DFT results

## aluminum oxide (R-3), Ge replacing Al (GeAl) (site 1 of 3), 25% Ge-doped
r²SCAN+D3(BJ) results
net spin moment of the cell: 0.991 μB
largest spin moment on one atom: 0.291 μB

## TiFeB2 (Pmn21), neutral B monovacancy (VB) (9-fold site), 32-atom supercell, elemental reference states
DFT (r2SCAN) results
remark: not the ground state; doubtful: it includes the strain energy of another functional's geometry
defect formation energy: 2.50 eV

## Co2FeAl (P4/mmm)
DFT (PBE) results
remark: without LO-TO splitting
top optical phonon: 345 cm⁻¹

## ZrV2O6H2 (P-3m1), freestanding sheet, thickness of 2 layers
PBE+D3(BJ) results
electron affinity: 5.16 eV

## Ge2Si (P3m1), Ga substituting for Si (site 3 of 4), 8.33% Ga
DFT (PBE) results
calculated gap between filled and empty levels: 0.000 eV

## InAlPSb (Pm)
PET-MAD-S 1.6 (machine-learned potential) results
energy of formation: -0.31 eV per atom

## Ni2Cu (I4/mmm), (100) surface, 4.9 Å film
DFT (PBE) results
calculated band gap: 0.00 eV

## CSi7 (P-4m2)
PW91 results
density of states within about 0.4 eV of the Fermi level: 0.067 states/eV per atom

## In2PAs (R3m), (11-20) surface plane, 8.6 Å thick film
PBE+D4 results
ionization potential: 5.02 eV

## Th2SiGeO8 (I-4m2)
DFT (PBEsol) results
volume: 13.8 Å³ per atom

## CdZn4S5 (R3m)
DFT (PBE) results
mean electron mass: 0.17 electron masses

## Rh3Te4 (C2/m)
DFT (PBEsol) results
remark: doubtful
energy of formation: -0.40 eV per atom

## cubic barium fluoride, neutral Li at an interstitial site (Li_i), 24-site supercell
DFT (PBE) results
remark: doubtful
net spin moment of the cell: 0.186 μB
largest spin moment on one atom: 0.004 μB

## InGaSeTe (P3m1)
DFT-LDA results
energy of formation: -0.38 eV per atom

## Ruddlesden-Popper Ba2RuO4, (001) surface plane, 6.8 Å thick film
DFT (PBE) results
surface energy: 0.37 J/m²

## Ti8Si5Ge3 (P2/m), neutral Si monovacancy (VSi) (site 4 of 4), 32-atom supercell, elemental reference states
DFT (r2SCAN) results
defect formation energy: 2.00 eV

## elemental silver, substitutional Zn (ZnAg), 1 out of 27
DFT (PBE) results
density of states within about 0.4 eV of the Fermi level: 0.257 states/eV per atom

## TaNbC (P3m1), (11-20) surface plane, 4.7 Å thick film
DFT (PBEsol) results
mean distance to the nearest neighbour: 2.091 Å
distance between the film's outermost nuclei: 2.971 Å
shortest distance between two atoms: 2.059 Å

## InGaS2 (P-3m1), sheet, 1 layer
r²SCAN+D3(BJ) results
mean electron mass: 0.23 electron masses

## CsGa3 (I-4m2)
PET-OMat-S (machine-learned potential) results
energy of formation: -0.16 eV per atom

## Hf4Ti4C5 (C2/m)
SevenNet-l3i5 (machine-learned potential) results
transverse speed of sound in a polycrystal: 3.006 km/s
elastic Debye temperature: 414.3 K

## AuSn2 (I4/mmm)
MACE-MPA-0 (machine-learned potential) results
volume: 24.5 Å³ per atom
experiment: AuSn2 (Pbca): volume = 23.72 Å³/atom (diffraction)

## Tl2VCS (P-6m2), (11-20) surface plane, 6.9 Å thick film
DFT (r2SCAN) results
remark: doubtful
density of states within about 0.2 eV of the Fermi level: 0.252 states/eV per atom
spin polarisation near the Fermi level: 84.66 %

## InGa4P3As2 (Cm)
HSE06@PBE results
calculated widest gap near the Fermi level: 0.805 eV
calculated gap between filled and empty levels: 0.805 eV

## TaVO5 (Pmn21), (100) surface plane, 3.8 Å thick film
DFT (PBE) results
ionization potential: 6.95 eV

## In2GaAlSb3As (Pm)
PET-OMAD-S (machine-learned potential) results
energy of formation: -0.11 eV per atom

## Hf3C2N (C2/m)
r²SCAN+rVV10 results
calculated band gap: 0.00 eV

## Si5CGe4 (I-4m2)
GFN1-xTB (tight binding) results
bulk modulus: 95 GPa

## Sn3PtS6Se2 (P1), Cl replacing Se (ClSe) (next to 1 Pt and 2 Sn), 1 out of 4
SevenNet-l3i5+D3(BJ) (machine-learned potential) results
substitution energy: -0.81 eV

## InGa2As3 (P3m1), (11-20) surface plane, 8.3 Å thick film
SevenNet-l3i5 (machine-learned potential) results
surface energy: 0.46 J/m²

## bismuth(III) telluride (R-3m)
PBE+D3(BJ) results
lattice constant a: 4.386 Å
lattice constant c: 30.25 Å
density: 7.918 g/cm³
mean distance to the nearest neighbour: 3.105 Å
mean distance from Bi to its 6 nearest neighbours: 3.156 Å
experiment: a = 4.376, c = 30.39 Å (trigonal), density = 7.7 g/cm³ (tetradymite)

## gallium antimonide
PET-MAD-S 1.6 (machine-learned potential) results
longitudinal speed of sound in a polycrystal: 3.976 km/s
transverse speed of sound in a polycrystal: 2.284 km/s
elastic Debye temperature: 246.1 K
experiment: longitudinal speed of sound = 4.3 km/s, transverse speed of sound = 2.52 km/s, Debye temperature = 270 K (zincblende, 80 K, calorimetric, specific heat)